KNaV4O9·2H2O (C2/c): theory against experiment

Volume. Calculations give 12.74 Å³/atom with r2SCAN+U. Experiment gives 12.74 Å³/atom (293 K, diffraction).